Bi2SbS4 [Imma], +1% uniaxial strain along [100] | PBEsol | computed band gap 0.00 eV
Zr4VC3N2 [R-3m] | MS-B86bl (remark: doubtful: it includes the strain energy of another functional's geometry) | formation energy -1.13 eV per atom
monoclinic indium niobium oxide InNbO4 [No. 13], uniaxial strain ε = +1.5% along [010] | r2SCAN | volume 12.2 Å³ per atom; vs experiment: unstrained InNbO4 (P2/c): volume 11.96 Å³/atom (diffraction)
ZnSe [R-3m] | r2SCAN | computed smallest direct gap 2.292 eV; vs experiment: ZnSe (F-43m): band gap 2.69 eV (direct)
rhombohedral strontium tin lead oxide Sr8SnPbO12 [No. 148] | DD-r2SCANH | computed smallest direct gap 4.879 eV | median energy of the optical transitions 11.07 eV
AgLiIn2Te4 [P1] | r2SCAN (remark: doubtful: it includes the strain energy of another functional's geometry) | energy relative to the I-4 order 36.21 meV/atom
zincblende InP [No. 216] | PBEsol+D3 | volume 25.3 Å³ per atom; vs experiment: volume 25.27 Å³/atom (diffraction)
Mn2Co4AlSi [R-3m] | HSE06 (remark: doubtful) | formation energy -0.32 eV per atom
Ti3Sn [Pm-3m], +0.8% biaxial strain in the (001) plane | HSE06 | mean Fermi velocity 2.255 10⁵ m/s | energy relative to the unstrained cell 0.813 meV/atom | mean in-plane stress, positive in tension 0.737 GPa
tetragonal ErNiGa5 intermetallic [No. 123] | PBEsol | density of states within about 0.2 eV of the Fermi level 1.337 states/eV per atom | spin polarisation near the Fermi level -77.60 % | largest spin moment on one atom 2.461 μB
wurtzite InAs [P63mc], +3% uniaxial strain along [0001] | optB88-vdW | volume 30.0 Å³ per atom; vs experiment: unstrained InAs (F-43m): volume 27.79 Å³/atom (diffraction)
orthorhombic hafnium zirconium selenide HfZrSe10 [No. 38], -1.2% equibiaxial strain in (001) | r2SCAN+D3(BJ) | longest distance from Hf to its first shell of neighbours 2.727 Å | strain normal to the (001) plane 0.414 %
tetragonal sodium iron hydride Na2FeH4 [No. 139] | PET-OMat-S (machine-learned potential) | formation energy -0.11 eV per atom
CoPt3GeSi3 [Pm], -2.4% biaxial strain in the (010) plane, other dimensions held | r2SCAN (remark: doubtful) | energy relative to the unstrained cell 23.87 meV/atom
C4H11NO2Te [Pmn21] | TPSS (remark: doubtful: it includes the strain energy of another functional's geometry) | formation energy -0.19 eV per atom
tetragonal MgPtGa intermetallic [No. 107] | r2SCAN | elastic constant C13 87.60 GPa | elastic constant C33 148.6 GPa | elastic constant C44 79.59 GPa | Poisson's ratio (Hill average) 0.343
orthorhombic C13H6F4O4Te [No. 19] | rVV10 | electron effective mass 3.64 electron masses
orthorhombic yttrium indium sulfide Y3InS6 [No. 36], in the unit cell of Bi3InS6 | HSE06 | computed smallest direct gap 3.423 eV
dolomite MgCaC2O6 [No. 148], uniaxial strain ε = -0.8% along [11-20] | evGW0@r2SCAN | computed band gap 9.17 eV
monoclinic TiMo4Ru intermetallic [No. 12] | PBEsol | density of states within about 0.2 eV of the Fermi level 0.778 states/eV per atom
NbW3Se7Te [P3m1] | HSE06+D3(BJ) (remark: doubtful: it includes the strain energy of another functional's geometry) | formation energy -0.61 eV per atom
L12 SnNi3 | WC | volume 12.7 Å³ per atom; vs experiment: volume 13.03 Å³/atom (diffraction)
rhombohedral gadolinium aluminum hydride GdAlH6 [No. 166] | PBEsol | computed band gap 1.44 eV
rhombohedral Au2Pb5 intermetallic [No. 166] | MS1 | volume 28.5 Å³ per atom
chalcopyrite CdSiP2, (001)-plane biaxial strain: +1.5%, cell clamped out of plane | MACE-MPA-0 (machine-learned potential) | energy relative to the unstrained cell 5.569 meV/atom | mean in-plane stress, positive in tension 2.608 GPa
rhombohedral CoPd5 intermetallic [No. 155] | MEAM (force field) | lowest optical phonon at the zone centre (negative if imaginary) 113.2 cm⁻¹
CoPSe [P213] | PBEsol | bulk modulus 160 GPa
tetragonal Ti4MoPt3 intermetallic [No. 123] | PET-OMat-S (machine-learned potential) | volume 15.9 Å³ per atom
cubic YReCo4 intermetallic [No. 216] | MACE-MPA-0 (machine-learned potential) | volume 13.8 Å³ per atom
monoclinic HfBaSb2O8 [No. 12], +1.5% equibiaxial strain in (001) | LMBJ | computed smallest direct gap 4.801 eV
tetragonal LuGa3 intermetallic [No. 139] | PET-OMat-S (machine-learned potential) | shear modulus (Hill average) 27.33 GPa | Young's modulus (Hill average) 72.10 GPa | elastic constant C11 102.9 GPa | elastic constant C12 46.21 GPa | elastic constant C13 45.16 GPa | elastic constant C33 120.2 GPa
Cu5Ni3 [Cmmm] | EAM (force field) | volume 11.5 Å³ per atom